According to r2SCAN meta-GGA, MoSiGe (space group P3212) has a unit-cell parameter a of 4.692 Å, a c-axis lattice parameter of 6.678 Å, a ρ of 7.694 g/cm³ and a mean nearest-neighbour (NN) spacing of 2.601 Å.
At the HSE06 hybrid DFT level, trigonal MgCd₃Hg₂Se₆ (space group P3m1) (remark: without LO-TO splitting) shows a maximum zone-center phonon frequency (no LO-TO splitting) of 294 cm-1.
According to DFT-LDA, VNi2Ga (space group P4/mmm) has a formation energy from the elements of -0.30 eV per atom.
According to rVV10, Sn2SiS2Se4 (space group P3m1) (at 3 GPa) (remark: doubtful: the gap is so narrow that the bands may be crossed or inverted) has a calculated band gap of 0.11 eV.
At the HSE06 hybrid DFT level, rhombohedral RuCo₃ (space group R-3m) shows a calculated band gap of 0.00 eV.
According to HSE06 hybrid DFT, tetragonal ordered GaAs₀.₈Sb₀.₂ (space group I-4) has a calculated direct band gap of 1.182 eV.
At the GGA-PBEsol level, rhombohedral YPdAg₄ (space group R3m) shows a bulk modulus K of 114 GPa.
At the GGA-PBEsol level, tetragonal LiCd₂AlSe₄ (space group I-42m) shows a volume of 25.4 Å3/atom.
According to AM05, tetragonal Y₂IrSi₂ (space group P4/mbm) has a D(E) averaged from about 0.2 eV below to about 0.2 eV above EF of 0.496 states/eV per atom.
According to HSE06 hybrid DFT, orthorhombic nickel monosilicide (space group Immm) (remark: doubtful: it relaxed to a cell whose proportions differ from the given one's by over 8%) has a calculated band gap of 0.00 eV. As measured, NiSi (Pnma) has a band gap of 0 eV (metallic, no gap).
At the HSE06 hybrid DFT level, monoclinic Ge₆Se₂Te₃S (space group C2) (on the lattice of Sn6Se2Te3S) shows a calculated band gap of 0.91 eV.
At the DFT-LDA level, AuIn2 (space group Fm-3m) (-0.5% biaxial strain in the (110) plane) shows a D(E) averaged from about 0.2 eV below to about 0.2 eV above EF of 0.335 states/eV per atom, a Fermi-surface average of vF of 11.91 10⁵ m/s, a total energy per atom referenced to zero strain of 0.153 meV atom⁻¹ and a mean in-plane stress (negative in compression) of -0.358 GPa.
At the PBEsol+D3(BJ) level, BaMgZnGa2 (space group I-4m2) (+2% uniaxial strain along [110], other dimensions held) shows a D(E) averaged from about 0.2 eV below to about 0.2 eV above EF of 0.452 states/eV per atom, a total energy per atom referenced to zero strain of 2.428 meV atom⁻¹ and a longitudinal stress in uniaxial tension (+) or compression (−) of 1.754 GPa.
According to PET-OMAD-S (machine-learned potential), rhombohedral ordered In₀.₃₇₅Ga₀.₆₂₅P (space group R3m) has a volume of 22.1 Å3/atom.
At the PET-MAD-S 1.6 (machine-learned potential) level, tetragonal NiCuIn₄ (space group P4/mmm) (at 1.5 GPa) shows a volume of 19.8 Å3/atom.
At the GGA-PBEsol level, YPd2B2C (space group I4/mmm) shows a D(E) averaged from about 0.2 eV below to about 0.2 eV above EF of 0.459 states/eV per atom, a Drude ħω_p (rms average over x, y and z) of 5.057 eV, a bare in-plane plasma frequency ωp,ab of 4.952 eV, a free-carrier plasma energy in the c direction of 5.261 eV, a ρ0λ averaged over transport directions of 10.37 10⁻¹⁶ Ω m² and an in-plane ρλ product of 10.71 10⁻¹⁶ Ω m².
According to WC, tetragonal Na₂InGaSe₄ (space group I-4) (at 1.5 GPa) (remark: doubtful: it relaxed to a cell whose proportions differ from the given one's by over 8%) has a volume of 26.1 Å3/atom.
At the PET-OMat-S (machine-learned potential) level, zircon-type lutetium phosphate (space group I4₁/amd) (+3% uniaxial strain along [001]) shows a volume of 11.7 Å3/atom. In the lab, unstrained LuPO4 (I41/amd) shows a volume of 11.44 Å³/atom (298 K, diffraction).
At the r2SCAN meta-GGA level, TaNb3Ni2 (space group Amm2) shows an average bond length from Nb to its 12 closest atoms of 2.845 Å.
According to PET-OMAD-S (machine-learned potential), HfO2 (space group P42/nmc) (+1.5% biaxial strain in the (110) plane) has a total energy per atom referenced to zero strain of 5.959 meV atom⁻¹ and a mean in-plane stress (negative in compression) of 5.655 GPa.
According to HSE06 hybrid DFT, tetragonal BaRa₂PbF₈ (space group P4/mmm) has a calculated band gap of 6.63 eV.
According to HSE06 hybrid DFT, monoclinic FeB₂O₄ (space group C2/c) (remark: not the ground state) has a calculated band gap of 3.59 eV.
According to PET-OMat-S (machine-learned potential), monoclinic KAgO₂ (space group C2/c) (+1.5% biaxial strain in the (001) plane) has a volume of 21.4 Å3/atom.
According to HSE06 hybrid DFT, monoclinic LaBrClI (space group Pm) (+3.38% shear strain between [100] and [010]) has a lowest optical-branch frequency at the BZ center (negative for an imaginary mode) of 58.21 cm-1.